SnGeSb4Se8 in C2/m, sheet, 1 layer | HSE | computed E_gap 0.81 eV
CdMgAl2Ga2O8 in Imm2, orthorhombic | r2SCAN+D3(BJ) (remark: doubtful: it includes the strain energy of another functional's geometry) | formation energy referenced to the F-43m phases of CdMgGa4O8 and CdMgAl4O8 5.117 meV per atom
ordered Cd0.25Zn0.75O in Cm, monoclinic | GGA-PBEsol | bulk modulus K 133 GPa
Cd3ZnSe2Te2 in P3m1, neutral Cd-on-Se antisite (next to 1 Cd and 3 Zn), 32-atom cell, from the pure elements | r²SCAN | formation enthalpy 3.48 eV
NaLi3PbO4 in P-1, triclinic | DFT-LDA | effective mass of electrons 0.36 m₀
ZrTi5 in P-6m2, hexagonal | AM05 | mean density of states in a window of roughly ±0.4 eV centred on EF 1.215 states/eV per atom
Ta2VC3 in Immm, orthorhombic, (001) slab, 18.6 Å film | DFT-LDA | mean density of states in a window of roughly ±0.2 eV centred on EF 0.541 states/eV per atom
ThCr2Si2-type BaPd2As2, substitutional Sr impurity at the Ba site, 1 in 5 | r²SCAN | mean density of states in a window of roughly ±0.4 eV centred on EF 0.446 states/eV per atom
ZnGeO3 ilmenite | PBE+D3(BJ) | computed E_gap 2.10 eV
6H-ZnS in P63mc, hexagonal, (10-10) slab, 10.8 Å film | revPBE+D3 | ionisation energy 4.74 eV [experiment: ZnS (phase not stated): ionisation energy 7.5 eV (photothreshold)]
marcasite-type RuSb2 | r²SCAN | volume per atom 21.5 Å^3/atom [experiment: volume 21.05 Å³/atom (diffraction)]
PdNi in P-6m2, (11-20) surface, 8.1 Å film | PET-OMat-S (machine-learned potential) | surface energy per unit area 1.61 J m-2
theta-TaN in P-6m2, under -1% of biaxial strain in the (0001) plane | GGA-PBEsol | mean density of states in a window of roughly ±0.4 eV centred on EF 0.049 states/eV per atom
HfN in P63/mmc, hexagonal | GGA-PBE (remark: doubtful) | Fermi-surface average of vF 5.373 10⁵ m/s
InGa2AlO6 in R3, rhombohedral, neutral H interstitial, 40-atom cell, from the pure elements | MACE-MPA-0 (machine-learned potential) | formation enthalpy 0.51 eV
ordered PbSe0.8Te0.2 in C2/m, monoclinic, (100) slab, 6.3 Å film | GGA-PBEsol | surface energy per unit area 0.51 J m-2
alpha-LaC2 | PBE+D3(BJ) (remark: doubtful: it includes the strain energy of another functional's geometry) | ΔEf -0.21 eV atom⁻¹ [experiment: formation enthalpy -17 kcal/mol (298 K)]
In5AlP4As2 in P3m1, trigonal, substitutional Si impurity at the As site (next to 4 In), 1 in 8 | r²SCAN | unit-cell parameter a 4.152 Å | lattice parameter c 20.60 Å | ⟨d⟩ from the doped site to its 4 NNs 2.563 Å | volume change per atom -0.188 %
YSi2 in P6/mmm, hexagonal, substitutional Hf impurity at the Y site, 1 in 12 | r²SCAN | unit-cell parameter a 4.060 Å | lattice parameter c 3.946 Å | ⟨d⟩ from the doped site to its 12 NNs 3.004 Å | volume change per atom -1.504 %
BVCGe in R3m, rhombohedral, 2D slab, 1 layer | PBE+D3(BJ) | average nearest-neighbour interatomic distance 1.957 Å | geometric thickness (center to center of the outermost atoms) 4.226 Å | unit-cell parameter a 2.732 Å
ThFe2CSi in Cmcm, (100) surface, 7.7 Å film | GGA-PBEsol | magnetic moment 0.26 μ_B/atom
LaB2O4Cl in P-1, triclinic | r²SCAN | computed E_gap 5.09 eV
β-TaNO in P21/c, (001) surface, 10.3 Å film | GGA-PBEsol | electron affinity χ 5.15 eV
CoNiAl2 in P21, monoclinic, (001) slab, 4.6 Å film | r²SCAN | surface energy per unit area 2.10 J m-2